DFT results

| formula | space group | system | method | remark | IP [eV] | observed |
|---|---|---|---|---|---|---|
| Al$_2$Si$_2$O$_7$ | C2/c | (001) slab, 8.8 Å thick | PBEsol | - | 6.95 | - |
| MnP$_2$SnSe$_5$S | - | isolated sheet | LDA | - | 4.93 | - |
| SnS2 | Fd-3m | (001) surface, 10.4 Å film | PBE | - | 5.96 | SnS2 (2H polytype, hexagonal layered, P-3m1): ionisation energy = 6.44 eV (single crystal, (001) face, 300 K, XPS valence band and secondary electron cut-off) |
| MoSeTe | P$\bar{3}$m1 | isolated sheet, 3-layer | rev-vdW-DF2 | doubtful | 5.14 | - |
| ordered PbSe$_{0.8}$Te$_{0.2}$ | C2/m | (100) slab, 12.6 Å thick | PBEsol | - | 4.61 | - |
| α-gallium oxide | - | (0001) slab, 6.8 Å thick | PBE+D3(BJ) | - | 7.08 | - |
| ordered CdS$_{0.8}$Te$_{0.2}$ | R3m | (11$\bar{2}$0) slab, 8.4 Å thick | LDA | - | 5.79 | - |
| GaAlNP | P3m1 | (11$\bar{2}$0) slab, 5.2 Å thick | r2SCAN | - | 5.56 | - |
| α-cristobalite silica | - | (100) slab, 5.0 Å thick | LDA | - | 9.03 | SiO2 (amorphous): ionisation energy = 9.4 eV |
| scandium chloride (ScCl$_3$) | - | substitutional Te impurity at the Cl site in a sheet, substituted fraction x = 1/24 | HSE06 | doubtful | 7.20 | - |
| WSSe | P$\bar{3}$m1 | isolated sheet, 3-layer | LDA | doubtful | 5.40 | - |
| zinc-blende CdTe | F-43m | (110) surface, 4.7 Å film | PBEsol+D3(BJ) | - | 5.48 | ionisation energy = 5.78 eV ((110) face, photothreshold) |